CrVO4-type GaPO4 by SOGGA11 -> V/N 11.1 Å^3/atom [experiment: GaPO4 (P3121): volume = 12.60 Å³/atom (173 K, diffraction)]
Mg3ZnO4 (space group Imm2), at 8 GPa by r²SCAN -> distance from zinc to the furthest atom in its first coordination sphere 2.124 angstrom, dilatation ΔV/V -4.837 %
monoclinic Al3InP2Sb2 (space group Cm) by r²SCAN -> calculated band gap 1.07 eV
Ti2IrAg (space group P4/mmm) by HSE06 -> electronic density of states near the Fermi level (within about 0.2 eV) 0.499 states/eV per atom, ⟨vF⟩ 2.985 10⁵ m/s, Hill shear modulus 68.28 GPa, Hill-averaged Young's modulus 182.7 GPa, elastic stiffness c11 344.1 GPa, elastic stiffness c12 81.09 GPa
trigonal SnLi2F6 (space group P-31m) by PET-MAD-S 1.6 (machine-learned potential) -> V/N 10.6 Å^3/atom
orthorhombic NbRbSe3 (space group Cmc2_1), +2% biaxial strain in the (001) plane by SOGGA11 (remark: doubtful: it relaxed to a cell whose proportions differ from the given one's by over 8%) -> lowest optical phonon frequency at Γ (imaginary shown as negative) 13.78 cm^-1
trigonal SnCs2H6 (space group P-3m1) by r2SCANh -> V/N 18.1 Å^3/atom
tetragonal Ga3P2Sb (space group I-4m2), +1.6% biaxial strain in the (001) plane by HSE03 -> calculated band gap 1.00 eV [experiment: Ga3P2Sb (alloy, F-43m): band gap = 1.7 eV (film, spectroscopic ellipsometry)]
Au2AgSn3In2 (space group C222), on the lattice of Au2Ni3AgIn2 by SevenNet-l3i5 (machine-learned potential) -> lowest optical phonon frequency at Γ (imaginary shown as negative) 45.27 cm^-1
BaNbNiAs2 (space group I-4m2) by r²SCAN -> electronic density of states near the Fermi level (within about 0.2 eV) 0.734 states/eV per atom, direction-averaged ωp 2.448 eV, ħω_p,ab 2.675 eV, free-carrier plasma energy in the c direction 1.914 eV, product of resistivity and electron mean free path, averaged over directions 21.40 10⁻¹⁶ Ω m², in-plane ρ0 × λ (⊥ c) 18.57 10⁻¹⁶ Ω m²
orthorhombic CuInSb2 (space group Cmmm) by PBEsol (remark: doubtful) -> ⟨vF⟩ 8.106 10⁵ m/s
hexagonal BeKP (space group P-6m2) by LDA -> effective mass of electrons 0.50 m₀
LaNiO2 (space group P4/mmm), -3% biaxial strain in the (100) plane by PBEsol -> lowest optical phonon frequency at Γ (imaginary shown as negative) 113.1 cm^-1
trigonal Al3Ni2Co (space group P-3m1) by r²SCAN -> V/N 11.6 Å^3/atom
hexagonal AlIrTa (space group P-62m) by PBEsol -> elastic stiffness c33 378.2 GPa, elastic stiffness c44 109.0 GPa, Hill-averaged Poisson ratio 0.304, longitudinal sound velocity vl (polycrystalline) 5.106 km s⁻¹, vt (polycrystal) 2.708 km s⁻¹, θD from elastic constants 362.5 K
Sr2SnO4 (space group Cmce), at 10 GPa by AM05 -> V/N 13.9 Å^3/atom